compound & space group & system & experiment & functional & volume per atom [Å³/atom] \\
\hline
TiAsH & F$\bar{4}$3m, cubic & - & - & DFT (PBEsol) & 15.2 \\
Be$_{2}$CuGaS$_{4}$ & I$\bar{4}$2m, tetragonal & - & - & r²SCAN+D4 & 16.2 \\
Zr$_{3}$S$_{3}$Se$_{2}$Te & Cm, monoclinic & +1.5% biaxial strain in the (001) plane & - & rVV10 & 26.4 \\
ordered CdSe$_{0.25}$S$_{0.75}$ & P$\bar{4}$3m, cubic & - & - & HSE06 hybrid DFT & 26.4 \\
AlB2-type HfB2 & P6/mmm & - & volume 9.90 Å³/atom (diffraction) & CHGNet 0.3.0 (machine-learned potential) & 10.0 \\
Al$_{2}$Te$_{3}$ & Cc, monoclinic & - & - & PET-OMat-S (machine-learned potential) & 33.1 \\
PtPd$_{2}$Cd & Cmmm, orthorhombic & - & - & r2SCAN meta-GGA & 15.9 \\
In2GaSe3 & C2/m & - & - & vdW-DF2 & 31.8 \\
Rh$_{2}$IrSb & I4/mmm, tetragonal & - & - & DFT (PBEsol) & 15.1 \\
ordered In$_{0.4}$Ga$_{0.6}$N & Imm2, orthorhombic & - & - & PET-OMat-S (machine-learned potential) & 13.4 \\
ordered AlP$_{0.5}$Sb$_{0.5}$ & Pmn2$_{1}$, orthorhombic & - & - & r2SCAN meta-GGA & 24.6 \\
HgGaAlSe$_{4}$ & I$\bar{4}$, tetragonal & - & - & rMS-RPBEl & 27.2 \\